Computed values

When YAgSSe in Cmm2 is calculated with HSE06, the mean atomic volume is 23.2 Å³/atom.
We ran revTPSS on Zr2CO in R3m, rhombohedral and found that its mean atomic volume is 12.7 Å³/atom.
We ran r²SCAN on TaCuNi in P63/mmc and found that its mean atomic volume is 13.3 Å³/atom.
When YScPdAg in Amm2 is calculated with r2SCAN+SOC, the mean atomic volume is 21.5 Å³/atom.
We ran PET-OMat-S+D3(BJ) (machine-learned potential) on V2O5 in P-1 (+1% uniaxial strain along [100]) and found that its mean atomic volume is 13.3 Å³/atom. As measured, unstrained V2O5 (Pmmn) has a volume of 12.91 Å³/atom (diffraction).
We ran SevenNet-l3i5 (machine-learned potential) on Mg2Ge3O8 in C2/m, monoclinic and found that its mean atomic volume is 10.8 Å³/atom.
When PdRuF6 in R-3, rhombohedral ((0001) in-plane biaxial strain of -1%) is calculated with SevenNet-0 (machine-learned potential), the mean atomic volume is 14.0 Å³/atom.
When VAu5 in P2/m, monoclinic is calculated with PBEsol, the mean atomic volume is 16.6 Å³/atom.
We ran PBEsol on MgPt6Ga in P4/mmm, tetragonal and found that its mean atomic volume is 14.8 Å³/atom.
When NbVAl in Imma, orthorhombic is calculated with r2SCAN+SOC, the mean atomic volume is 15.6 Å³/atom.
When MgHgBeS3 in Imm2 is calculated with r²SCAN, the mean atomic volume is 20.6 Å³/atom.
We ran PBEsol on Nb4C3N in Fmm2, orthorhombic and found that its mean atomic volume is 11.1 Å³/atom.
We ran r²SCAN on ordered SmAgZn0.5Hg0.5Ga2 in C222, orthorhombic and found that its mean atomic volume is 20.8 Å³/atom.
We ran PET-OMat-S (machine-learned potential) on ZrMoZn4 in F-43m (+0.5% biaxial strain in the (111) plane) and found that its mean atomic volume is 15.4 Å³/atom.
When Ag2Al2Se2TeS in P1 is calculated with LAK, the mean atomic volume is 26.4 Å³/atom.
When La3Sb2Te in P-3m1, trigonal is calculated with SevenNet-0 (machine-learned potential), the mean atomic volume is 34.9 Å³/atom.
We ran PBEsol on K2Li4BiAs in Pmm2, orthorhombic and found that its mean atomic volume is 25.6 Å³/atom.
We ran LDA on rhodium (Rh) in Im-3m, cubic and found that its mean atomic volume is 13.6 Å³/atom. Experiment gives Rh (Fm-3m) a volume of 13.75 Å³/atom (diffraction).
When Ti2SiMoC4 in P3m1 is calculated with PBEsol, the mean atomic volume is 12.1 Å³/atom.
We ran MS2 on BaPtAs2 in P2/m, monoclinic and found that its mean atomic volume is 25.1 Å³/atom.
When Hf3WC4 in Pm-3m, cubic is calculated with r²SCAN, the mean atomic volume is 11.8 Å³/atom.
We ran SG4 on Ni3InSn2 in P6/mmm, hexagonal ((0001) in-plane biaxial strain of +1.5%) and found that its mean atomic volume is 17.1 Å³/atom.
We ran r²SCAN on ordered Al1.5Ga0.5STe2 in P1, triclinic and found that its mean atomic volume is 29.6 Å³/atom.
When ZrS2Br2 in C2/m, monoclinic ((001) in-plane biaxial strain of +1%) is calculated with HSE06+D3, the mean atomic volume is 27.6 Å³/atom.
When Re2MoS3Se2Te in Cm, monoclinic is calculated with r2SCAN+rVV10, the mean atomic volume is 20.4 Å³/atom.
We ran r²SCAN on KAuP2 in Cm, monoclinic and found that its mean atomic volume is 26.2 Å³/atom.
We ran WC on ordered Mg0.75Hg0.25Te in P-43m, cubic and found that its mean atomic volume is 33.8 Å³/atom.
We ran PBEsol on LaAg2Al2 in I4/mmm (at 6 GPa) and found that its mean atomic volume is 19.6 Å³/atom.
We ran PBEsol on K2MnCl4Br2 in I4/mmm and found that its mean atomic volume is 26.1 Å³/atom.
When BaCdAu2Ag in F222, orthorhombic is calculated with vdW-DF-C09, the mean atomic volume is 24.1 Å³/atom.
When Mg2CdCuS4 in R3m is calculated with HSE06, the mean atomic volume is 17.5 Å³/atom.
When ZrAuAgZn in Imm2 is calculated with r²SCAN, the mean atomic volume is 17.6 Å³/atom.